* Y4Ga2O (I4/mmm): DFT (r2SCAN) (remark: doubtful: the average over energy may be far from the value at the Fermi level itself, and can even change the other way) density of states within about 0.2 eV of the Fermi level 0.334 states/eV per atom
* Au₂Ca₂SeTeF₂ (No. 99): DFT (r2SCAN) volume 19 Å³/atom
* lanthanum silver cadmium antimonide LaAgCdSb₂ (No. 156), at 3 GPa: hybrid DFT (HSE06) lattice constant a 4.624 Å, lattice constant c 7.383 Å, density 7.322 g/cm³, mean distance to the nearest neighbour 2.887 Å, shortest distance from Cd to its first shell of neighbours 2.826 Å, longest distance from Cd to its first shell of neighbours 2.848 Å
* Gd6TeO12 (R-3): SevenNet-l3i5 (machine-learned potential) lowest optical phonon at the zone centre (negative if imaginary) 81.39 cm⁻¹
* Zr₆C₂B (No. 162), on the lattice of Zr6C2N: DFT (PBEsol) density of states within about 0.2 eV of the Fermi level 0.827 states/eV per atom
* intermetallic Ti₂MoAu (No. 225): DFT (r2SCAN) lattice constant a 6.349 Å, density 10.09 g/cm³, mean distance to the nearest neighbour 2.749 Å
* zinc hafnium oxide ZnHfO₃ (No. 161): MACE-MPA-0+D3(BJ) (machine-learned potential) elastic constant C44 78.11 GPa, Poisson's ratio (Hill average) 0.243, longitudinal speed of sound in a polycrystal 5.288 km/s, transverse speed of sound in a polycrystal 3.083 km/s, elastic Debye temperature 448.3 K
* intermetallic TaW₄Mo (No. 164): WC volume 16 Å³/atom
* Au2MnZrSe4 (Fmm2): hybrid DFT (HSE06) (remark: doubtful) mean electron mass 0.32 m_e
* LuCuAl (P63/mmc): DFT (PBEsol) volume 18 Å³/atom
* Be2HgZnS4 (R3m): PET-MAD-S 1.6+D3(BJ) (machine-learned potential) energy of formation -0.9 eV/atom
* intermetallic WNi₆Sn (No. 123): hybrid DFT (HSE06) (remark: without LO-TO splitting) top optical phonon 267 cm-1
* ScZrRuRh (F-43m): hybrid DFT (HSE06) lowest optical phonon at the zone centre (negative if imaginary) 177.6 cm⁻¹
* Rb₄Br₃I (No. 65): evGW0@r2SCAN calculated band gap 6.6 eV
* orthorhombic SnS (No. 62): PET-OMat-S (machine-learned potential) mean lattice thermal conductivity at 300 K 1.643 W/(m K), mean lattice thermal conductivity at 300 K with a single isotope of each element 1.667 W/(m K); vs lab value: thermal conductivity = 3.03 W/(m K) (single crystal, 298 K, lattice part, before Se alloying)
* indium aluminum nitride In₂AlN₃ (No. 156), -0.5% uniaxial strain along [0001]: WC calculated band gap 0.3 eV
* intermetallic CaAu₂ (No. 74): DFT (r2SCAN) energy of formation -0.8 eV/atom
* barium gold cadmium arsenide Ba₃Au₂Cd₂As₄ (No. 164), on the lattice of Ba3Au2Zn2As4: DFT (r2SCAN) (remark: without LO-TO splitting) top optical phonon 180 cm-1
* indium gallium phosphide InGa₂P₃ (No. 119), +2.4% biaxial strain in the (001) plane: hybrid DFT (HSE06) volume 23 Å³/atom
* intermetallic SrCu (No. 166), -1% uniaxial strain along [0001]: DFT (r2SCAN) lowest optical phonon at the zone centre (negative if imaginary) 69.34 cm⁻¹
* Ti₄Si₃GeTe₄ (No. 121): DFT (PBEsol) (remark: doubtful: the average over energy may be far from the value at the Fermi level itself, and can even change the other way) density of states within about 0.4 eV of the Fermi level 0.337 states/eV per atom
* KIF₂ (No. 194): hybrid DFT (HSE06) density 3.170 g/cm³, mean distance to the nearest neighbour 2.267 Å, lattice constant a 4.424 Å, mean distance from the K site to its 6 nearest neighbours 2.762 Å
* intermetallic LaCd₅ (No. 191), on the lattice of LaAg5: hybrid DFT (HSE06) calculated band gap 0.0 eV
* Mg₃Cd₃S₅Te (No. 156): DFT (r2SCAN) (remark: without LO-TO splitting) top optical phonon 384 cm-1
* lanthanum palladium tin silicide LaPdSn₂Si (No. 107): PET-MAD-S 1.6 (machine-learned potential) energy of formation -0.6 eV/atom
* MnCu₂GeSe₄ (No. 121): SCAN (remark: doubtful: the gap is so narrow that the bands may be crossed or inverted) calculated band gap 0.0 eV; vs lab value: MnCu2GeSe4 (Pmn21): band gap = 1.48 eV
* Lu2AgSn (Fm-3m), on the lattice of Y2AgSn: HSEsol density of states within about 0.2 eV of the Fermi level 0.683 states/eV per atom, mean Fermi velocity 5.012 10⁵ m/s
* strontium calcium antimonide SrCaSb (No. 139): r2SCAN+rVV10 volume 34 Å³/atom
* AlGa₃BAs₅ (No. 44): PET-OMAD-S (machine-learned potential) elastic Debye temperature 357.5 K
* calcium aluminum arsenide Ca₃Al₂As₄ (No. 15), -2.4% biaxial strain in the (010) plane: hybrid DFT (HSE06) volume 23 Å³/atom
* Ni2As (Fm-3m): MACE-MPA-0 (machine-learned potential) volume 14 Å³/atom
* lithium aluminum selenide LiAlSe₂ (No. 122): r2SCAN0 calculated band gap 4.9 eV; vs lab value: LiAlSe2 (Pna21): band gap = 3.6 eV (powder, optical band gap)